With rVV10, we obtain for a 2D form of monoclinic HfTaS2Se2 (space group C2/m) (2-layer) a work function φ of 5.1 eV.
With GGA-PBEsol, we obtain for lead at the bismuth position (PbBi) in rhombohedral Sc4C2Bi (space group R-3m) (1/4 substitution) an average DOS within approximately ±0.4 eV of the Fermi level of 0.592 states/eV per atom.
Calculations on boron at the carbon position (BC) (site 2 of 2) in orthorhombic Ti4C3O (space group Cmmm) (1/12 substitution) with PET-OMat-S (machine-learned potential) yield a substitution energy of 0.8 eV.
Calculations on a neutral missing antimony atom (VSb) (site 3 of 8) in triclinic In7AlSb8 (space group P1) (32 atoms/cell) with r²SCAN yield an average outward relaxation of the first-neighbor shell around the defect of -0.298 Å and a largest displacement of a host atom of 0.805 Å.
Calculations on a (110) slab of cubic SmTl (space group Pm-3m) (thickness t = 5.5 Å) with r²SCAN yield a work function φ of 3.0 eV.
With HSE06, we obtain for half-Heusler TiPtGe (space group F-43m) a polycrystalline P-wave velocity of 5.187 km s⁻¹, a polycrystalline transverse sound velocity of 2.683 km s⁻¹ and a θD from elastic constants of 345.2 K.
With r²SCAN, we obtain for iron at the ruthenium position (FeRu) in orthorhombic La3Ru (space group Pnma) (1/8 substitution) a lattice constant a of 7.226 Å, a unit-cell parameter b of 10.03 Å, a c-axis lattice parameter of 6.844 Å, a doped-site bond distance d_avg, averaged over the 6 nearest neighbours of 2.895 Å and a relative change in volume per atom of -0.566 %.
Calculations on oxygen at the sulfur position (OS) in orthorhombic Mg4STe3 (space group Pmn21) (1/4 substitution) with r²SCAN (remark: doubtful) yield a substitution energy of -1.4 eV.
Calculations on the (100) surface of SrCuSF (space group P4/nmm) (17.5 Å film) with HISS yield a calculated minimum direct energy gap of 3.038 eV. As measured, bulk SrCuSF (P4/nmm) has a band gap of 3.1 eV.
Calculations on tetragonal RbKMn2F6 (space group I-42m) with HSE06 (remark: not the ground state) yield a calculated VBM–CBM gap of 3.9 eV.
With vdW-DF2, we obtain for a (110) slab of cubic BNbO4 (space group F-43m) (thickness t = 8.1 Å) an ionization potential (IP) of 6.5 eV.
Calculations on indium at the antimony position (InSb) in hexagonal Hf3Ti7Ga3Sb3 (space group P-62m) (1/6 substitution) with MACE-MPA-0 (machine-learned potential) yield a substitution energy of 1.4 eV.
Calculations on Co substituting for Mn (site 2 of 2) in α-MnMoO4 (space group C2/m) (1 in 4) with GGA-PBEsol (remark: not the ground state; doubtful: the cell isn't fully relaxed) yield a substitution energy of 1.8 eV.
With LDA, we obtain for Sr substituting for U in U2PtC2 (space group I4/mmm) (1 in 10) an average DOS within approximately ±0.4 eV of the Fermi level of 1.858 states/eV per atom, a spin polarization near the Fermi level of 40.76 %, a total spin moment ms of the cell of 8.262 μB and a highest spin moment of any atom of 0.793 μB.
With rSCAN, we obtain for Au2In2SnBi (space group R3m) an average DOS within approximately ±0.4 eV of the Fermi level of 0.373 states/eV per atom.
With r²SCAN, we obtain for a (100) slab of tetragonal In2GaAsSb2 (space group I-4m2) (thickness t = 11.0 Å) an electron affinity χ of 4.0 eV.